1. Ti2Cu12AlNi in Fmm2: MACE-MPA-0 (machine-learned potential) volume 12.6 Å³/atom
2. Li$_{2}$BrCl in P4/mmm: MACE-MPA-0 (machine-learned potential) volume 19.2 Å³/atom
3. GaAl$_{3}$B$_{2}$AsP$_{5}$ in Cm: GGA-PBE volume 17.9 Å³/atom
4. titania (TiO$_{2}$) in P3$_{2}$21: rigid-ion Morse (force field) volume 19.2 Å³/atom [experiment: TiO2 (P42/mnm): volume 10.40 Å³/atom (diffraction)]
5. Ni$_{6}$CuAgAl$_{8}$ in Cmmm: MACE-MPA-0 (machine-learned potential) volume 12.7 Å³/atom
6. cubic SrF2 in Fm-3m: GGA-PBEsol volume 16.0 Å³/atom [experiment: volume 16.26 Å³/atom (diffraction)]
7. Sb$_{4}$Se$_{3}$Te$_{3}$ in C2/m: GGA-PBEsol volume 28.9 Å³/atom
8. SnSiGe$_{2}$ in R3m: GGA-PBE volume 25.8 Å³/atom
9. NaLaZr$_{2}$O$_{6}$ in Cmmm: GGA-PBE volume 13.9 Å³/atom
10. ZrTi$_{3}$S$_{6}$O$_{2}$ in Amm2: MACE-MPA-0+D3(BJ) (machine-learned potential) volume 17.3 Å³/atom
11. wurtzite zinc sulphide in P6$_{3}$mc: Stillinger-Weber (force field) volume 19.7 Å³/atom [experiment: volume 19.81 Å³/atom (diffraction)]
12. diamond cubic silicon: PW91 volume 20.4 Å³/atom [experiment: volume 20.02 Å³/atom (diffraction)]